DFT results

HfSnPt3Se10 (space group P3m1, no. 156) (at 1.5 gigapascals) was studied in r2SCAN+D3(BJ) (remark: doubtful: two programs disagree under rVV10), where its lattice constant c equals 27.21 Å.

Within r²SCAN, Ga2Al3P2Bi3 (space group R3m, no. 160) is found to have an energy of formation of -0.15 eV/atom.

Mg4AuSn (space group I422, no. 97) was studied in GGA-PBEsol, where its bulk modulus equals 53 GPa.

A15 V3Au (space group Pm-3n, no. 223) ((110) biaxial strain, ε = +1.6%) was studied in GGA-PBEsol, where its volume equals 14.1 Å³/atom. In the lab, unstrained V3Au (Pm-3m) shows a volume of 15.57 Å³/atom (diffraction).